First-principles data

* BaAs2N (C2/m): PBEsol energy of formation -0.3 eV per atom
* AsMo2P (Imm2): LAK volume 16 Å³ per atom
* Co2Si2Ta (Fmmm): PBEsol+DMFT largest lasting moment of a d shell in the paramagnet 0.097 μB, largest instantaneous moment of a d shell 1.335 μB, mass enhancement of the quasiparticles 1.216
* SrTl (Pm-3m): SCAN volume 33 Å³ per atom [experiment: volume 32.92 Å³/atom (diffraction)]
* As2CsMg4P (P4/mmm): r2SCAN lattice constant a 4.428 Å, lattice constant c 10.73 Å, density 3.244 g/cm³, mean distance to the nearest neighbour 2.779 Å
* Li4MgN2 (R-3m): r2SCAN (remark: doubtful) energy of formation -0.4 eV per atom
* Cd2Fe3Si (R-3m), (0001)-plane biaxial strain: +2.4%, cell clamped out of plane: SevenNet-0 (machine-learned potential) (remark: without LO-TO splitting) top optical phonon 372 cm⁻¹
* Nb10PbSn (C2/m): LDA volume 18 Å³ per atom
* W3Ge (P4/mmm), on the lattice of V3Ge: r2SCAN mean distance to the nearest neighbour 2.604 Å, mean distance from the W site to its 12 nearest neighbours 2.676 Å
* Cu4In2TiZr (P4/mmm): HSE06 lowest optical phonon at the zone centre (negative if imaginary) 64.91 cm⁻¹
* Sc6InAlN8 (R3m): r2SCAN (remark: without LO-TO splitting) top optical phonon 701 cm⁻¹
* O5SeSrZn (C2/c): HSE06 calculated band gap 2.8 eV
* scheelite-type F4SrZn: r2SCAN volume 14 Å³ per atom [experiment: volume 14.42 Å³/atom (diffraction)]
* Pb3Sn2S2Se3 (R3m): PET-OMat-S (machine-learned potential) energy of formation -0.5 eV per atom
* Co10GeSi (Imm2): MACE-MPA-0 (machine-learned potential) transverse speed of sound in a polycrystal 2.900 km/s, elastic Debye temperature 436.1 K
* AuPd3 (Cmmm): r2SCAN+SOC density of states within about 0.2 eV of the Fermi level 1.378 states/eV per atom
* L12 Ag3Mg: vdW-DF3-opt1 lowest optical phonon at the zone centre (negative if imaginary) 102.9 cm⁻¹
* CuSn2 (Fm-3m): MACE-MPA-0 (machine-learned potential) energy of formation 0.0 eV per atom
* AuCoNa2O4 (Cm): r2SCAN+rVV10 volume 13 Å³ per atom
* AgGaZr2 (Fm-3m): N12-SX calculated band gap 0.0 eV
* Nb2W3Al (R-3m): PBEsol volume 17 Å³ per atom
* AsCTi2 (R3m): PET-MAD-S 1.6 (machine-learned potential) bulk modulus 158 GPa
* BiGa4P3 (P-43m): HSE06 calculated smallest direct gap 0.657 eV
* VTaP2 (Pmc21): r2SCAN density 8.223 g/cm³, mean distance to the nearest neighbour 2.405 Å, lattice constant a 3.288 Å, lattice constant b 6.225 Å, lattice constant c 5.798 Å, mean distance from the Ta site to its 10 nearest neighbours 2.711 Å
* Cr4TaTi (F-43m), +1% (110) biaxial strain: PBEsol density of states within about 0.2 eV of the Fermi level 0.641 states/eV per atom, energy relative to the unstrained cell 2.970 meV/atom, mean in-plane stress, positive in tension 3.574 GPa
* La2P2PdPt (P-6m2): PBEsol volume 20 Å³ per atom
* CaO8TeZr2 (Cmmm), +1.5% (001) biaxial strain: r2SCAN+rVV10 energy relative to the unstrained cell 5.722 meV/atom, mean in-plane stress, positive in tension 4.719 GPa
* F2Rb (I4/mmm), uniaxial strain ∥ [100]: +1%: MS-PBEl volume 22 Å³ per atom
* GeSi4 (I-4m2), P = 1.5 GPa: GFN1-xTB (tight binding) lowest optical phonon at the zone centre (negative if imaginary) 72.96 cm⁻¹
* ScGaAl2N4 (Pm): PBEsol on HSE06 bands + spin-orbit coupling electron mobility at 300 K (mean over directions) 541.7 cm²/(V s)
* CaCd3 (Pm-3m): PBEsol volume 24 Å³ per atom
* Cd2HgSe4Zn (Cm): PET-OMat-S (machine-learned potential) volume 28 Å³ per atom